DFT results

cubic LiRh2Ge in Fm-3m by AM05 → cell volume per atom 12.4 Å³/atom
C15 HfV2 in Fd-3m by r2SCAN+rVV10 → cell volume per atom 16.0 Å³/atom [experiment: volume 16.87 Å³/atom (diffraction)]
rhombohedral MnZrF6 in R-3 by DFT-r2SCAN → computed energy band gap 3.46 eV
monoclinic Mg2C3 in C2/m, +3% biaxial strain in the (100) plane, other dimensions held by DFT-PBEsol → elastic strain energy 13.35 meV atom⁻¹, average of the two in-plane principal stresses (tension taken as positive) 6.149 GPa
BaCaBi2O4I2 in Amm2, +3% biaxial strain in the (001) plane by SevenNet-0 (machine-learned potential) → elastic strain energy 12.61 meV atom⁻¹, average of the two in-plane principal stresses (tension taken as positive) 2.686 GPa
BaSrCa2Sb2 in I4mm by DFT-r2SCAN → cell volume per atom 36.3 Å³/atom
rhombohedral ordered GaP0.5Sb0.5 in R3m by HISS → computed minimum direct band gap 0.622 eV
V3Hg in Pm-3n by rMS-RPBEl (remark: doubtful) → cell volume per atom 15.1 Å³/atom